Calculated properties

r2SCAN run on Ba2WO5 (Pnma), Au substituting for W, 1 in 4 finished: calculated largest energy gap near the Fermi level = 1.924 eV, calculated HOMO-LUMO gap = 0.000 eV; vs lab value: undoped Ba2WO5 (Pnma): band gap = 3.9 eV (powder, UV-vis diffuse reflectance)
HSE06 run on Zn4S2SeTe (I-4) finished: calculated largest energy gap near the Fermi level = 2.484 eV, calculated HOMO-LUMO gap = 2.484 eV
GW (G0W0@r2SCAN) run on PtGeS2Se (C2/m), phosphorus at the sulfur position (2-fold site), P doping level: 12.5% finished: calculated largest energy gap near the Fermi level = 0.657 eV, calculated HOMO-LUMO gap = 0.633 eV
MGGAC run on Zn3Hg2CdTe6 (Pm), neutral cadmium on the mercury site (site 1 of 2), 24-atom simulation cell finished: calculated largest energy gap near the Fermi level = 1.728 eV, calculated HOMO-LUMO gap = 1.728 eV
r2SCAN+rVV10 run on Na2CoSnO4 (P2/m), Sb substituting for Sn, 1 in 4 (remark: doubtful) finished: calculated largest energy gap near the Fermi level = 0.571 eV
HLE17 run on In5As3S3 (Pm), antimony at the sulfur position (2-fold site), 1 in every 9 substituted finished: calculated largest energy gap near the Fermi level = 0.428 eV, calculated HOMO-LUMO gap = 0.000 eV
HSE06+D3(BJ) run on W2MoS4Se2 (P-6m2), Bi substituting for Mo, 1 in 4 finished: calculated largest energy gap near the Fermi level = 0.359 eV, calculated HOMO-LUMO gap = 0.000 eV
HSE06 run on In2AlAsSb2 (I-4m2) finished: calculated largest energy gap near the Fermi level = 0.705 eV, calculated HOMO-LUMO gap = 0.705 eV